DFT results

VZrBr<sub>6</sub> [No. 162] by vdW-DF2 -> largest atomic spin magnetic moment 2.421 μB
tungstenite (tungsten(IV) sulfide) [No. 194], (0001) in-plane biaxial strain of -1% by rev-vdW-DF2 -> lowest optical phonon frequency at Γ (imaginary shown as negative) 26.85 cm-1, lattice thermal conductivity at room temperature, averaged over x, y and z 134.9 W/mK, lattice thermal conductivity perpendicular to the c axis at room temperature 200.8 W/mK, κ<sub>L</sub> along the c axis at room temperature 3.154 W/mK, isotopically pure lattice thermal conductivity κ<sub>pure</sub> at room temperature, averaged over x, y and z 189.7 W/mK [experiment: unstrained WS2 (P63/mmc): thermal conductivity = 53 W/(m K) (bilayer), thermal conductivity = 124 W/(m K) (in the basal plane, 295 K), thermal conductivity = 1.7 W/(m K) (along c, 295 K)]
ZnMgS<sub>2</sub> [No. 160] by PBEsol on HSE06 bands + spin-orbit coupling -> isotropic average of the electron mobility at room temperature 313.9 cm² V⁻¹ s⁻¹, basal-plane electron mobility at room temperature 325.9 cm² V⁻¹ s⁻¹, μ<sub>e</sub> along c at room temperature 290.1 cm² V⁻¹ s⁻¹, μ<sub>p</sub> at room temperature (isotropic average) 20.84 cm² V⁻¹ s⁻¹, μ<sub>h</sub> in the basal plane at room temperature 26.93 cm² V⁻¹ s⁻¹, mobility of holes in the c direction at room temperature 8.680 cm² V⁻¹ s⁻¹
InGaSrS<sub>4</sub> [No. 125] by MACE-MPA-0 (machine-learned potential) -> G<sub>VRH</sub> 18.29 GPa, modulus of elasticity (Hill average) 46.41 GPa, elastic modulus C<sub>11</sub> 49.07 GPa, elastic modulus C<sub>12</sub> 27.13 GPa, elastic modulus C<sub>13</sub> 12.71 GPa, elastic modulus C<sub>33</sub> 105.5 GPa
Al<sub>2</sub>TlIn<sub>2</sub>Sb<sub>5</sub> [No. 44], P = 6 GPa by PBEsol -> average volume per atom 29.4 Å3/atom
SnPb3STeSe2 [Pmm2], +2% uniaxial strain along [100] by r2SCAN (remark: doubtful: the cell may not be fully relaxed) -> minimum distance from Se to its nearest neighbors 3.073 Å, distance from selenium to the furthest atom in its first coordination sphere 3.207 Å
ZnMg<sub>3</sub>Te<sub>4</sub> [No. 121] by HSE06 (remark: doubtful: it includes the strain energy of another functional's geometry) -> E<sub>form</sub> -0.92 eV per atom
La2NiPd [P4/mmm] by PET-OMat-S (machine-learned potential) -> G<sub>VRH</sub> 11.95 GPa, modulus of elasticity (Hill average) 33.77 GPa, elastic modulus C<sub>11</sub> 93.94 GPa, elastic modulus C<sub>12</sub> 48.46 GPa, elastic modulus C<sub>13</sub> 50.40 GPa, elastic modulus C<sub>33</sub> 92.50 GPa
Ca3ZnO4 [Pm] by HSE06 -> average volume per atom 15.3 Å3/atom
GaCu<sub>2</sub>Ti [No. 123] by HSEsol (remark: doubtful: it relaxed to a cell whose proportions differ from the given one's by over 8%) -> lowest optical phonon frequency at Γ (imaginary shown as negative) 116.6 cm-1
BaAuGe2 [R-3m] by PBEsol -> E<sub>form</sub> -0.51 eV per atom
TaLa<sub>2</sub>LiO<sub>6</sub> [No. 14] by LDA (remark: doubtful: it includes the strain energy of another functional's geometry) -> E<sub>form</sub> -3.50 eV per atom
ZrNi6Si4 [P-6m2] by WC (remark: doubtful: the average over energy may be far from the value at the Fermi level itself, and can even change the other way) -> average DOS within approximately ±0.4 eV of the Fermi level 0.504 states/eV per atom
monoclinic yttrium sesquioxide [No. 12], [100]–[010] shear strain: +2.25% by vdW-DF2 -> computed lowest direct band-gap energy E<sub>dir</sub> 4.307 eV [experiment: unstrained Y2O3 (cubic, Ia-3): band gap = 5.6 eV]
W3MoSe2Te6 [P3m1] by SCAN+rVV10 -> E<sub>form</sub> -0.18 eV per atom
ZnRb<sub>4</sub>Sb<sub>2</sub> [No. 166], with the lattice vectors of K<sub>4</sub>ZnSb<sub>2</sub> by PBEsol -> computed lowest direct band-gap energy E<sub>dir</sub> 1.129 eV
NOCl [P21/c] by rVV10 -> minimum distance from N to its nearest neighbors 1.119 Å, distance from nitrogen to the furthest atom in its first coordination sphere 1.119 Å
W<sub>4</sub>S<sub>5</sub>Se<sub>3</sub> [No. 156] by HSE06+D3(BJ) -> average volume per atom 17.5 Å3/atom
CuMg<sub>3</sub>Ca<sub>2</sub> [No. 166] by OFR2 -> average DOS within approximately ±0.2 eV of the Fermi level 0.675 states/eV per atom
MgPt5 [Cmmm], -0.75% uniaxial strain along [100] by r2SCAN (remark: without LO-TO splitting) -> highest optical phonon frequency at Γ 292 cm-1
platinum, +3% [001] uniaxial strain by PBEsol -> e-ph resistivity at room temperature (I ∥ ab) 8.263 micro-ohm cm, ρ<sub>c</sub> (phonon-limited, 300 K) 7.966 micro-ohm cm, EPC constant λ 0.554, conduction-electron mean free path at room temperature 5.692 nm [experiment: unstrained Pt (Fm-3m): resistivity = 10 μΩ cm (293 K), resistivity = 10 μΩ cm (293 K, wire), electron–phonon coupling constant = 0.6 (empirical, from tunnelling, Tc and specific heat)]
Zr2AgIn [Cmmm] by HSE06 -> computed VBM–CBM gap 0.00 eV
Sr3Ca3GeO8 [C2/m], -1.5% biaxial strain in the (001) plane by r2SCAN (remark: without LO-TO splitting) -> highest optical phonon frequency at Γ 566 cm-1
orthorhombic nickel monogermanide [No. 62], +1% [001] uniaxial strain by r2SCAN -> average volume per atom 13.3 Å3/atom [experiment: unstrained NiGe (Pnma): volume = 13.40 Å³/atom (diffraction)]